compound; symmetry; system; functional; remark; result; measured
NdAsO4; P21/c; Sb on As's site; the study of a defect in HSE06 (with r2SCAN's lattice and size correction); 4f levels left out; "donor level below the CBM (HSE06) 5.58 eV; defect acceptor ionization energy EA − EV calculated with HSE06 4.29 eV"; -
Sc3Ga5O12; Ia-3d; interstitial As; r2SCAN, against HSE06's band edges; -; "donor ionisation energy (EC − ED) 1.93 eV; acceptor energy level EA measured from the top of the valence band 3.52 eV; deepest defect transition level, from the nearer of the VBM and CBM 2.22 eV"; -
sodalite-type Al6Sr4O12S; -; (211) face; r²SCAN; -; surface energy σ 1.36 J/m^2; -
Ag8Se; I4/mmm, #139; -; r²SCAN; -; volume per atom 17.8 A^3/atom; -
BaSb2Se4; P21/c; -; HSE; -; "computed minimum vertical gap between the valence and conduction bands 1.86 eV; bandgap calculated with spin–orbit coupling (SOC) 1.57 eV"; -
Gd2Si2O7; P21/c; interstitial C; r²SCAN; -; net cell magnetic moment change ΔM for one added C atom 0.00 Bohr magnetons; -
Y6Zn23; Fm-3m; -; r²SCAN; -; enthalpy of formation -0.36 eV atom⁻¹; -
InCd2CuS4; I-42m, #121; -; r2SCAN+rVV10; -; "crystallographic density Dx 4.82 g/cc; formation energy with respect to competing phases 10 meV/atom; E_coh 3.42 eV atom⁻¹"; -
niobium tetrafluoride (NbF4); I4/mmm, #139; -; harmonic phonons (r2SCAN+rVV10, with PBEsol+U's Born charges); -; "lowest zone-centre optical mode frequency calculated with r2SCAN (negative if imaginary) 71 cm⁻¹; largest vibrational wavenumber at the Brillouin-zone centre (r2SCAN, LO shift omitted) 647 cm⁻¹; min. cell-doubling phonon freq. (r2SCAN, imaginary as negative) 43 cm⁻¹; r2SCAN imaginary soft-mode frequency (most negative value, 0 if none) 0 cm⁻¹; ω_max (r2SCAN) 760 cm⁻¹; avg. phonon freq. (DFT, r2SCAN) 284 cm⁻¹"; -
Hf4Sc3NdO14; R-3m, #166; -; G0W0@r2SCAN; 4f levels left out; "smallest direct energy gap from single-shot GW with r²SCAN orbitals and eigenvalues 4.61 eV; G₀W₀/r²SCAN gap difference Eg(direct) − Eg(fundamental) 0.00 eV"; -
PdEr2Si3; P6/mmm, #191; -; r²SCAN; 4f levels left out; computed band-gap energy 0.00 eV; -
rhombohedral lanthanum orthoferrite; R-3c, #167; -; HSE; -; "computed minimum vertical gap between the valence and conduction bands 3.73 eV; crystallographic density Dx 6.69 g/cc; formation energy with respect to competing phases 8 meV/atom"; LaFeO3 (perovskite, Pnma): density = 6.631 g/cm³ (from unit-cell volume)
NbTi2Ge2; P4/mbm, #127; -; r²SCAN; -; enthalpy of formation -0.68 eV atom⁻¹; -
ordered Mg1.5Zn0.5Au3; P21/m, #11; -; RPBE; -; adsorption energy of atomic hydrogen at the GGA-RPBE level 0.17 eV; -
Sn2Ti5C3; R-3m, #166; nonmagnetic calculation; r²SCAN; -; volume per atom 13.9 A^3/atom; -
wurtzite-derived zinc silicon nitride; -; -; r²SCAN; -; "shear modulus G 127 GPa; Young modulus 318 GPa"; -
Ir3Ru; I4/mmm, #139; -; r²SCAN; -; total magnetic moment per atom 0.00 Bohr magnetons per atom; -
BiAg2Pd5; I4/mmm, #139; -; r²SCAN; -; enthalpy of formation -0.17 eV atom⁻¹; -
hexagonal close-packed zirconium; -; -; r²SCAN; -; compression modulus 95 GPa; bulk modulus = 91.1 GPa
AlGa2Pt2; P-3m1, #164; Si_{i}; r²SCAN; with one Ga atom pushed out of its site; volume occupied by a single inserted Si atom 10.5 Å^3; -
Zn3AgSc4; R-3m, #166; (01-15) face; r²SCAN; -; workfunction 3.60 eV; -
In6Li2Na; Immm, #71; (110) face; r²SCAN; -; surface energy σ 0.47 J/m^2; -
ordered MgTe0.5Se0.5; R3m, #160; -; HSE06+D3; -; "computed minimum vertical gap between the valence and conduction bands 2.75 eV; bandgap calculated with spin–orbit coupling (SOC) 2.45 eV; crystallographic density Dx 3.73 g/cc; formation energy with respect to competing phases 104 meV/atom"; -
SnAg2SrS4; I222, #23; -; r²SCAN; -; r2SCAN-calculated ε_inf 6.24; -
Ca4SiN4; P21/c, #14; -; DD-r2SCANH; -; computed band-gap energy 3.01 eV; -
Zr3O3N2; Cmcm, #63; (110) face; r2SCAN+rVV10; -; surface energy σ 1.26 J/m^2; -
Ag3SiTe4; I-42m, #121; (110) face; r2SCAN+rVV10; -; surface energy σ 0.42 J/m^2; -
ZnMg2Te3; Cmc21, #36; -; the study of doping limits (r2SCAN+rVV10, against HSE06's band edges); -; n-type pinning energy below the CBM 0.57 eV; -
Pb3Na6P4S16; R3m, #160; -; HSE; -; "computed minimum vertical gap between the valence and conduction bands 3.30 eV; bandgap calculated with spin–orbit coupling (SOC) 2.88 eV"; Pb3Na6P4S16 (α, trigonal): band gap = 2.7 eV (approximate)
Al5Fe2Ti; I4/mmm, #139; -; r²SCAN; -; "current spin polarisation (positive for majority spin) 48 %; minimum plasma energy ħω_p over all directions 2.28 eV; maximum plasma frequency over all directions 3.64 eV; ρλ product 20.0 10⁻¹⁶ Ω m²; product of bulk resistivity and mean free path along the most favourable axis 16.6 10⁻¹⁶ Ω m²; ρ × λ (worst-case axis) 34.1 10⁻¹⁶ Ω m²"; -
Cr2B; Fddd; (111) surface; r²SCAN; -; surface energy σ 3.29 J/m^2; -
ScS; P63/mmc; no spin; r²SCAN; -; enthalpy of formation -2.06 eV atom⁻¹; ScS (Fm-3m): formation enthalpy = -413 kJ/mol (powder, 298 K, mass-loss Knudsen effusion)